First-principles data

Q: What does GGA-PBEsol give for CdZnS2 (P3m1)?
A: The average volume per atom is 22 Å³ per atom.

Task: estimate the r²SCAN result for CoIrNiAl (Pmmm).
Answer: density of states within about 0.2 eV of the Fermi energy 0.778 states/eV per atom, average electron speed at the Fermi level 3.302 10⁵ m/s, spin polarisation of the electronic states near the Fermi level -44.22 % and maximum site-projected spin moment 1.796 μB

Task: estimate the GGA-PBE result for Zn2Hg2S3Se (Pmm2) (ε_[100] = -1.6%, uniaxial) (remark: doubtful: the gap is so narrow that the bands may be inverted).
Answer: harmonic average of the effective mass of holes over crystal directions 0.112 m0

Q: What does r²SCAN give for a sheet of HfTaSe2Te2 (+4% uniaxial strain along a shortest lattice vector)?
A: The density of states within about 0.2 eV of the Fermi energy is 0.450 states/eV per atom.

Measurements on SiC (R3m) find a band gap of 3.0 eV (15R, indirect).
Task: estimate the GGA-PBE result for 15R-SiC.
Answer: calculated electronic band gap 2.0 eV

In the lab, TiS (R-3m) shows a volume of 14.86 Å³/atom (diffraction).
Q: What does GFN1-xTB (tight binding) give for TiS (P-6m2)?
A: The average volume per atom is 16 Å³ per atom.

Task: estimate the GGA-PBEsol result for Hf3Zr2N5 (R-3m) (-2.25% biaxial strain parallel to (0001)).
Answer: average volume per atom 11 Å³ per atom

Q: What does r²SCAN give for ScYO3 (R3c) (ε_[0001] = -1.5%, uniaxial)?
A: The mean ε_trans is 0.317 %.

Q: What does GGA-PBE give for BaTaS3 (P63/mmc) (lattice parameters set to BaTiS3 values)?
A: The density of states within about 0.2 eV of the Fermi energy is 0.282 states/eV per atom.

Task: estimate the GW (G0W0 from PBEsol) result for Mg4Se3Te (P3m1) (+1.6% axial strain along [1-100] at fixed cross-section).
Answer: calculated electronic band gap 2.8 eV

In experiments on SnO2 (phase not stated), the band gap is 3.5 eV (approximate value, undoped n-type).
Q: What does HSE03 give for anatase-type SnO2?
A: The calculated electronic band gap is 3.0 eV.

Task: estimate the MACE-MPA-0 (machine-learned potential) result for MnFe2Ni3 (C2/m) (-2% uniaxial strain along [100]).
Answer: average volume per atom 11 Å³ per atom

Q: What does GGA-PBE give for HfZr4TiN6 (Cm) (-3.6% biaxial strain parallel to (100))?
A: The density of states within about 0.4 eV of the Fermi energy is 0.293 states/eV per atom, the elastic strain energy is 45.48 meV/atom and the average of the two in-plane principal stresses (tension taken as positive) is -18.27 GPa.

Task: estimate the rev-vdW-DF2 result for NbWMoSi6 (Fmm2).
Answer: average volume per atom 14 Å³ per atom

Task: estimate the DFT-LDA result for Sc2ZnO4 spinel.
Answer: average electron effective mass 0.41 m0

Task: estimate the HSE06@PBE result for Sr2HfSnO6 (C2/m) (-1% biaxial strain parallel to (001)).
Answer: calculated direct gap E_g,dir 5.812 eV

Q: What does PBE+D3 give for AlB7N8 (P-6m2)?
A: The calculated electronic band gap is 2.3 eV.

Q: What does rev-vdW-DF2 give for Nb2SSe2Te (P3m1)?
A: The ΔE_f is -0.8 eV atom⁻¹.

Q: What does PW91 give for PbFe2SnO6 (R3) (remark: doubtful: it includes the strain energy of another functional's geometry)?
A: The ΔE_f is -1.3 eV atom⁻¹.

Q: What does DFT-LDA give for a sheet of Hf2ZrS6?
A: The calculated direct gap E_g,dir is 1.039 eV.

Task: estimate the HSE result for RbKCl2 (P4/mmm) (ε_[100] = +0.5%, uniaxial).
Answer: calculated electronic band gap 6.2 eV

Task: estimate the PET-OMat-S (machine-learned potential) result for Fe4PtNi3 (P4/mmm) (+6.75% [001]/[110] shear strain).
Answer: elastic strain energy 20.30 meV/atom and shearing stress 8.004 GPa

Task: estimate the GGA-PBE result for an isolated sheet of WSSe (in-plane ε_xx = ε_yy = +2%).
Answer: minimum optical phonon frequency ω_min at the Γ point (imaginary modes negative) 194.6 cm-1

Task: estimate the GGA-PBE result for Ti2PdNiSi4 (Pm) (+3.6% axial strain along [001] at fixed cross-section).
Answer: density of states within about 0.2 eV of the Fermi energy 0.498 states/eV per atom

Q: What does GGA-PBE give for ZrTaTi2Si4 (Pmmm) (under 4 GPa)?
A: The calculated electronic band gap is 0.0 eV.

Task: estimate the PET-OMAD-S (machine-learned potential) result for TiWAl6 (P4/mmm) (remark: without LO-TO splitting).
Answer: highest phonon wavenumber at q = 0 (without LO–TO splitting) 365 cm-1

Q: What does GGA-PBEsol give for Mo2Co (Fm-3m)?
A: The lattice constant a is 5.671 Å, the mass density is 9.133 g/cm³, the ⟨d_NN⟩ is 2.456 Å, the d_min(Co–first shell) is 2.456 Å and the largest Co–ligand distance in the first coordination shell is 2.456 Å.

Task: estimate the PBE+D3(BJ) result for WMoS4 (P-6m2) (ε_[11-20] = +1.2%, uniaxial).
Answer: elastic strain energy 1.642 meV/atom and σ (uniaxial, tension positive) 2.623 GPa

Q: What does r²SCAN give for SrAl2HfO6 (R32) (remark: doubtful)?
A: The harmonic average of the effective mass of holes over crystal directions is 1.753 m0.

Q: What does HSE06@PBE give for MgIr2O4 (Fd-3m)?
A: The calculated direct gap E_g,dir is 2.749 eV.

Q: What does rev-vdW-DF2 give for Ge2Sc2Te5 (P-3m1) (P-3m1-ordered, unlike-pair fraction 0%)?
A: The density of states within about 0.4 eV of the Fermi energy is 0.531 states/eV per atom and the energy per atom referenced to the P-3m1-ordered phase with 29% unlike pairs is 71.04 meV/atom.

Task: estimate the GW (G0W0 from PBE) result for ZrI4 (P-43m) (+2% biaxial strain in the (001) plane).
Answer: calculated electronic band gap 4.2 eV